Calculated properties

In the lab, unstrained Ta2O5 (Amm2) shows a band gap of 4.0 eV (powder, diffuse reflectance). HSE06@PBE gives ditantalum pentoxide (space group Pmmn) ((001)-plane biaxial strain: +2.4%) a computed minimum direct energy gap of 4.553 eV.
MS2 predicts that ZnHgSiSe₄ (space group I4̄) (remark: doubtful: it includes the strain energy of another functional's geometry) has a formation energy per atom of -0.42 eV atom⁻¹.
PBE predicts that BiNaH₆ (space group R3̄) ((0001)-plane biaxial strain: -0.75%) (remark: doubtful) has a volume of 13.8 Å³ per atom.
When unstrained AlSb (phase not stated) is measured, the smallest direct gap is 2.38 eV (25 K). B3LYP gives wurtzite aluminium antimonide (space group P6₃mc) (under +4.5% shear between [11̄00] and [0001]) a computed minimum direct energy gap of 2.132 eV.
GFN1-xTB (tight binding) predicts that ordered AlP₀.₂As₀.₈ (space group R3m) has a lowest optical phonon frequency at Γ (imaginary shown as negative) of 39.26 cm^-1.
LDA gives lithium aluminum diselenide (space group R3̄m) a volume of 17.9 Å³ per atom.
PET-MAD-S 1.6 (machine-learned potential) gives GaAuTe₂ (space group I4/mcm) a formation energy per atom of 0.10 eV atom⁻¹.
r2SCAN gives SnNb₂Pb₃O₉ (space group Pm) (remark: doubtful) an effective mass of electrons of 1.70 m_0.
PBEsol predicts that AlBN2 (space group Pmc21) (+1% uniaxial strain along [100]) has a total (electronic + ionic) dielectric constant of 10.8.
PBE+U predicts that lithium chromium titanium oxide (space group Imma) has a formation energy per atom of -2.89 eV atom⁻¹.
PBE gives Sn₂Bi₂Au₃Pt (space group P3m1) (external pressure of 1 GPa) a N(E_F) of 0.436 states/eV per atom.
Tersoff (force field) gives ordered Si₀.₅Ge₀.₅ (space group I4̄m2) ((001)-plane biaxial strain: -2.4%) a lowest optical phonon frequency at Γ (imaginary shown as negative) of 146.8 cm^-1.
Experimentally, FeSi (P213) has a density of 6.1 g/cm³ (300 K). PBE predicts that iron monosilicide (space group P6₃/mmc) (B4-type starting model) has a ρ_calc of 4.418 g/cm³, an average nearest-neighbor distance ⟨d_NN⟩ of 2.283 Å, a lattice parameter a of 3.995 Å, a cell length c of 4.565 Å and a shortest Fe–X distance (X any atom) of 2.283 Å.
RPBE predicts that AgMo₃ (space group P2/m) (ε_[100] = +3%, uniaxial) has a density of states N(E) averaged over approximately E_F ± 0.2 eV of 0.785 states/eV per atom, an energy relative to the unstrained structure of 5.396 meV per atom and a uniaxial stress (+ tensile, − compressive) of 3.221 GPa.
GFN1-xTB (tight binding) gives 4H-germanium ((0001) in-plane biaxial strain of +2%, no out-of-plane cell relaxation) an energy relative to the unstrained structure of 9.512 meV per atom and a mean in-plane stress σ_∥ (positive = tensile) of 2.949 GPa.
PET-OMat-S (machine-learned potential) gives ZrTaSi4 (space group F222) a lowest optical phonon frequency at Γ (imaginary shown as negative) of 148.0 cm^-1.
PBEsol gives MnPt6Si (space group P4/mmm) (remark: not the ground state; doubtful) a maximum site-projected spin moment of 3.783 μ_B.
PET-OMat-S (machine-learned potential) gives ordered Hf₀.₅Ti₀.₅O₂ (space group P2/c) ((001)-plane biaxial strain: +1.6%) an energy relative to the unstrained structure of 5.939 meV per atom and a mean in-plane stress σ_∥ (positive = tensile) of 5.110 GPa.
PBEsol predicts that LiNaAsPN₄ (space group I4̄) (ε_[001] = -1.5%, uniaxial) has a computed bandgap of 3.91 eV.
RPBE gives ceria (ceric oxide) (space group Fm3̄m) (under +1.5% shear between [110] and [001]) an energy relative to the unstrained structure of 0.426 meV per atom and a shearing stress of 0.614 GPa.
revPBE predicts that ordered PdSi₀.₂₅Ge₀.₇₅ (space group Pm) (same cell size and shape as Ni₄SiGe₃) has a density of states N(E) averaged over approximately E_F ± 0.2 eV of 0.195 states/eV per atom.
PBEsol gives ordered In₀.₅Al₀.₅Sb (space group F4̄3m) a volume of 31.9 Å³ per atom.
optB88-vdW gives ZrHf₄C₄O (space group R3m) (ε_[11̄00] = -0.8%, uniaxial) a density of states N(E) averaged over approximately E_F ± 0.2 eV of 0.273 states/eV per atom.
As measured, unstrained ZrO2 (monoclinic, P21/c) has a smallest direct gap of 5.3 eV (electron energy loss spectroscopy). GW (G0W0 from PBEsol) gives anatase-type ZrO2 (space group I41/amd) (+3% uniaxial strain along [001], other dimensions held) a computed minimum direct energy gap of 5.981 eV.
PBE gives Fe₃Re₂C (space group P4₁2₁2) a volume of 11.5 Å³ per atom.
rev-vdW-DF2 predicts that ordered YPtAs₀.₅Sb₀.₅ (space group R3m) has a computed bandgap of 0.00 eV.
PBEsol predicts that ZrAl₂CaO₆ (space group P4/mmm) has a Debye temperature from elastic wave velocities of 834.7 K.
In experiments on unstrained ZnAg (phase not stated), the band gap is 0 eV (metallic, no gap). LDA predicts that B2 ZnAg (ε_[111] = +1%, uniaxial) has a computed bandgap of 0.00 eV.
r2SCAN predicts that MnCaSrF₆ (space group Aea2) has a net spin moment of 0.00 μB/atom.
rigid-ion Morse (force field) gives zinc orthosilicate-II ((001)-plane biaxial strain: -3%) an energy relative to the unstrained structure of 5.294 meV per atom and a mean in-plane stress σ_∥ (positive = tensile) of -2.214 GPa.
In experiments on GaS (P63/mmc), the formation enthalpy is -209.2 kJ/mol (298 K). vdW-DF-cx predicts that gallium monosulfide (space group R3̄m) has a formation energy per atom of -0.72 eV atom⁻¹.
PBE predicts that ordered Sn₀.₂₅Si₀.₇₅O₂ (space group C2) (remark: doubtful) has a m_h* (harmonic average over directions) of 4.227 m_0.